Simulation summary

DFT-r2SCAN gives La₂NiZnO₆ (space group C2/m) a lattice parameter a of 9.419 Å, a unit-cell parameter b of 5.425 Å and a c of 5.522 Å.
DFT-r2SCAN gives a Cs_{Ba} center (7-fold site) in Ba₂MgAs₂ (space group Cmc2₁) (1 out of 12) a lattice parameter a of 4.571 Å, a unit-cell parameter b of 17.31 Å, a c of 8.364 Å, a mean distance between the dopant and its 7 nearest neighbours of 3.521 Å and a relative change in volume per atom of 1.000 %.
As measured, ZrSe3 (P21/m) has a = 5.415, b = 3.753, c = 9.473 Å (295 K, powder X-ray diffraction, on the paper's own axes). r2SCAN+D3(BJ) predicts that zirconium triselenide (ZrSe₃) (space group P2₁/m) has a lattice parameter a of 5.426 Å, a unit-cell parameter b of 3.759 Å, a c of 9.476 Å, a crystal density of 5.687 g/cm3, an average nearest-neighbor distance of 2.540 Å and a lattice parameter β (conventional cell) of 97.46 deg.
DFT-r2SCAN gives a Sn_{Co} center in CoNb₃S₆ (space group P6₃22) (1 out of 4) a lattice parameter a of 5.777 Å, a c of 12.37 Å, a mean distance between the dopant and its 6 nearest neighbours of 2.833 Å and a relative change in volume per atom of 6.664 %.
DFT-r2SCAN predicts that S substituting for As (site 2 of 2) in Ga7PAs2Sb4 (space group Cm) (1 in 6) has a lattice parameter a of 7.261 Å, a unit-cell parameter b of 4.202 Å, a c of 23.92 Å, a mean distance between the dopant and its 4 nearest neighbours of 2.541 Å and a relative change in volume per atom of 0.352 %.
DFT-r2SCAN gives a W_{Se} center in Rb₂SeCl₆ (space group Fm3̄m) (1 out of 4) a lattice parameter a of 10.07 Å, a mean distance between the dopant and its 6 nearest neighbours of 2.387 Å and a relative change in volume per atom of -0.095 %.
DFT-PBEsol gives Sn substituting for Co (site 1 of 2) in Co2Si (space group Pnma) (1 in 16) a lattice parameter a of 4.876 Å, a unit-cell parameter b of 3.724 Å, a c of 7.084 Å, a mean distance between the dopant and its 13 nearest neighbours of 2.607 Å and a relative change in volume per atom of 4.542 %.
DFT-r2SCAN gives a Ga_{Zn} center in CsZn₄P₂As (space group P4/mmm) (1 out of 16) a lattice parameter a of 4.150 Å, a c of 10.38 Å, a mean distance between the dopant and its 8 nearest neighbours of 2.757 Å and a relative change in volume per atom of 0.997 %.
DFT-r2SCAN gives a Cu_{Co} center in Co₄B₆O₁₃ (space group I4̄3m) (1 out of 8) (remark: not the ground state) a lattice parameter a of 7.461 Å, a mean distance between the dopant and its 4 nearest neighbours of 2.009 Å and a relative change in volume per atom of -0.215 %.
DFT-PBEsol gives a film, in (100) orientation, of Hf₂Co₂In (thickness: approx. 7 Å, indexing: ordered cell) a lattice parameter a of 3.206 Å, a unit-cell parameter b of 7.093 Å, an average nearest-neighbor distance of 2.553 Å and a thickness t measured between outermost atomic centres of 5.580 Å.
r2SCAN+rVV10 gives a Na_{Ta} center in 1T-tantalum(IV) sulfide (25% Na doping) a lattice parameter a of 3.549 Å, a c of 5.729 Å, a mean distance between the dopant and its 6 nearest neighbours of 2.609 Å and a relative change in volume per atom of 7.018 %.
DFT-r2SCAN gives HfZrMoZn (space group P4mm) a lattice parameter a of 3.389 Å, a c of 6.409 Å, a crystal density of 9.725 g/cm3, an average nearest-neighbor distance of 2.861 Å and a minimum atomic pair distance r_min of 2.844 Å.
DFT-r2SCAN gives Ba₂Au₄AgZn₃ (space group C222) a lattice parameter a of 6.683 Å, a unit-cell parameter b of 6.758 Å and a c of 10.25 Å.
DFT-HSE06 gives a Zn_{Ca} center in brownmillerite C2A (1 out of 8) a lattice parameter a of 14.27 Å, a unit-cell parameter b of 5.383 Å, a c of 5.226 Å, a mean distance between the dopant and its 7 nearest neighbours of 2.327 Å and a relative change in volume per atom of -1.186 %.
DFT-PBEsol gives a film, in (110) orientation, of PdNi₄ (thickness ≈ 9 Å, indexed as {100} in the underlying cubic cell) a lattice parameter a of 3.615 Å, a unit-cell parameter b of 17.31 Å, an average nearest-neighbor distance of 2.408 Å and a thickness t measured between outermost atomic centres of 7.647 Å.
As measured, PdSe2 (distorted pyrite-type orthorhombic, Pbca) has a density of 6.77 g/cm³. DFT-PBEsol predicts that pyrite palladium diselenide has a lattice parameter a of 6.151 Å, a crystal density of 7.545 g/cm3, an average nearest-neighbor distance of 2.489 Å and a mean separation ⟨d⟩ between palladium and its 6 closest neighbors of 2.571 Å.
DFT-PBEsol gives Al substituting for Co in IrCoGa2 (space group P4/mmm) (1 in 8) a lattice parameter a of 2.968 Å, a c of 5.848 Å, a mean distance between the dopant and its 8 nearest neighbours of 2.600 Å and a relative change in volume per atom of 1.926 %.
DFT-r2SCAN gives Ti₆Al₂P (space group P6̄2m) a lattice parameter a of 7.147 Å, a c of 3.295 Å, a crystal density of 4.240 g/cm3, an average nearest-neighbor distance of 2.614 Å and a mean separation ⟨d⟩ between aluminum and its 11 closest neighbors of 2.840 Å.
DFT-r2SCAN predicts that a Ta_{Ti} center (14-fold site) in Ti₅MoBi₂ (space group I4/mmm) (1 out of 20) has a lattice parameter a of 4.950 Å, a c of 12.01 Å, a mean distance between the dopant and its 14 nearest neighbours of 3.088 Å and a relative change in volume per atom of 0.246 %.
DFT-PBEsol gives a N_{O} center in double perovskite Ba₂MgUO₆ (1 out of 18) a lattice parameter a of 8.343 Å, a mean distance between the dopant and its 2 nearest neighbours of 2.101 Å and a relative change in volume per atom of 0.138 %.
Experiment gives K2SrNiN6O12 (Fm-3) a = 10.51 Å (J2_1 or related cubic structure). DFT-r2SCAN predicts that K2SrNiN6O12 (space group Fm-3) has a lattice parameter a of 10.43 Å.
DFT-r2SCAN gives a F_{O} center (4-fold site) in La₂ScPdO₆ (space group C2/m) (1 out of 18) a lattice parameter a of 10.34 Å, a unit-cell parameter b of 5.542 Å, a c of 5.622 Å, a mean distance between the dopant and its 2 nearest neighbours of 2.162 Å and a relative change in volume per atom of 2.567 %.
DFT-r2SCAN gives YRh3P (space group I4mm) a lattice parameter a of 3.965 Å and a c of 10.39 Å.
Measurements on Ti2GaN (P63/mmc) find a = 3 Å. DFT-r2SCAN gives Ti₂GaN MAX phase a lattice parameter a of 2.997 Å and a c of 13.26 Å.
DFT-PBEsol predicts that a (110) film of Sr3Zn2Sn4 (about 9 Å thick (on the ordered crystal's own axes)) has a lattice parameter a of 6.407 Å, a unit-cell parameter b of 9.021 Å, an average nearest-neighbor distance of 2.904 Å and a thickness t measured between outermost atomic centres of 7.342 Å.
DFT-r2SCAN gives ScPd₁₂Sn₃ (space group P4/mmm) a lattice parameter a of 4.006 Å and a c of 15.97 Å.
As measured, CdSnO3 (R-3) has a = 5.453, c = 14.96 Å (ilmenite, 298 K). DFT-r2SCAN gives ilmenite cadmium metastannate a lattice parameter a of 5.490 Å and a c of 15.06 Å.
DFT-r2SCAN predicts that Pt₉AuCu₂ (space group P4/mmm) has a lattice parameter a of 3.899 Å and a c of 11.74 Å.
DFT-r2SCAN gives MnFe₃Ni₈ (space group Fmmm) a lattice parameter a of 5.067 Å, a unit-cell parameter b of 6.927 Å, a c of 15.24 Å, a crystal density of 8.592 g/cm3, an average nearest-neighbor distance of 2.465 Å and a mean separation ⟨d⟩ between manganese and its 12 closest neighbors of 2.537 Å.
DFT-r2SCAN predicts that a Hf_{Sc} center in ScTaCo₂Bi₂ (space group Pmn2₁) (1 out of 4) has a lattice parameter a of 4.311 Å, a unit-cell parameter b of 8.629 Å, a c of 6.105 Å, a mean distance between the dopant and its 10 nearest neighbours of 2.905 Å and a relative change in volume per atom of -0.047 %.
DFT-PBEsol predicts that a (110) film of Ti4CuZn (about 10 Å thick) has a lattice parameter a of 4.103 Å, a unit-cell parameter b of 10.87 Å, an average nearest-neighbor distance of 2.643 Å and a thickness t measured between outermost atomic centres of 8.137 Å.
DFT-r2SCAN predicts that a Hf_{Ti} center (12-fold site) in Ti₄Ga₂AlGe₅ (space group C2) (1 out of 16) has a lattice parameter a of 5.243 Å, a unit-cell parameter b of 5.243 Å, a c of 14.24 Å, a mean distance between the dopant and its 12 nearest neighbours of 2.942 Å and a relative change in volume per atom of 0.724 %.